First-principles data

## YCo2Si2 (I4/mmm, #139)
r²SCAN results
volumetric mass density: 6.050 g/cc
nearest-neighbor distance averaged over all atoms: 2.404 angstrom
lattice parameter a: 3.852 angstrom
length of lattice vector c: 9.728 angstrom
mean distance d_avg of the 4 nearest atoms from the Co site: 2.254 angstrom
experiment: a = 3.888, c = 9.734 Å (powder, X-ray diffraction)

## RuPt2RhAl2 (P-4m2, #115)
r²SCAN results
volumetric mass density: 10.66 g/cc
nearest-neighbor distance averaged over all atoms: 2.532 angstrom
lattice parameter a: 3.904 angstrom
length of lattice vector c: 6.623 angstrom
mean distance d_avg of the 4 nearest atoms from the Rh site: 2.652 angstrom

## ZrCu5P (P4/mmm, #123)
r²SCAN results
volumetric mass density: 7.312 g/cc
nearest-neighbor distance averaged over all atoms: 2.472 angstrom
lattice parameter a: 3.850 angstrom
length of lattice vector c: 6.741 angstrom
average distance from the Cu site to the atoms in its nearest-neighbour shell: 2.599 angstrom

## WS2 (P63mc, #186)
rVV10 results
volumetric mass density: 7.415 g/cc
nearest-neighbor distance averaged over all atoms: 2.453 angstrom
lattice parameter a: 3.254 angstrom
length of lattice vector c: 12.11 angstrom
mean distance d_avg of the 6 nearest atoms from the W site: 2.453 angstrom
experiment: WS2 (tungstenite, hexagonal, P63/mmc): density = 7.5 g/cm³ (283 K)

## BiGa2Al3As6 (P3m1, #156)
r²SCAN results
volumetric mass density: 4.918 g/cc
nearest-neighbor distance averaged over all atoms: 2.488 angstrom
lattice parameter a: 4.037 angstrom
length of lattice vector c: 21.02 angstrom
mean distance d_avg of the 4 nearest atoms from the Bi site: 2.856 angstrom

## ScPS2 (C2/c, #15)
r²SCAN results
volumetric mass density: 2.918 g/cc
nearest-neighbor distance averaged over all atoms: 2.272 angstrom
lattice parameter a: 13.48 angstrom
lattice parameter b: 3.901 angstrom
length of lattice vector c: 6.163 angstrom
∠(a, c) of the conventional cell: 100.5 °

## Se (P3121, #152)
rev-vdW-DF2 results
volumetric mass density: 5.200 g/cc
experiment: density = 4.79 g/cm³ (hexagonal (metallic))

## GeC (P42/mnm)
r²SCAN results
volumetric mass density: 5.622 g/cc
nearest-neighbor distance averaged over all atoms: 1.951 angstrom
lattice parameter a: 5.572 angstrom
length of lattice vector c: 3.221 angstrom
minimum nearest-neighbour distance for Ge: 1.951 angstrom

## VPtGa2 (P4/mmm)
r²SCAN results
volumetric mass density: 11.17 g/cc
nearest-neighbor distance averaged over all atoms: 2.713 angstrom
lattice parameter a: 2.754 angstrom
length of lattice vector c: 7.555 angstrom
mean distance d_avg of the 12 nearest atoms from the Pt site: 2.728 angstrom

## Ti6InSn (P-6m2)
r²SCAN results
volumetric mass density: 6.040 g/cc
nearest-neighbor distance averaged over all atoms: 2.921 angstrom
lattice parameter a: 5.892 angstrom
length of lattice vector c: 4.761 angstrom
mean distance d_avg of the 12 nearest atoms from the Sn site: 2.939 angstrom

## Ba4S3Se (Pm-3m, #221)
r²SCAN results
volumetric mass density: 4.413 g/cc
nearest-neighbor distance averaged over all atoms: 3.242 angstrom
lattice parameter a: 6.484 angstrom
mean distance d_avg of the 6 nearest atoms from the Ba site: 3.242 angstrom

## Hf3SiO8 (I-42m, #121)
r²SCAN results
volumetric mass density: 9.065 g/cc
nearest-neighbor distance averaged over all atoms: 1.879 angstrom
lattice parameter a: 4.934 angstrom
length of lattice vector c: 10.41 angstrom
mean interatomic distance between hafnium and its 4 nearest neighbouring atoms: 2.058 angstrom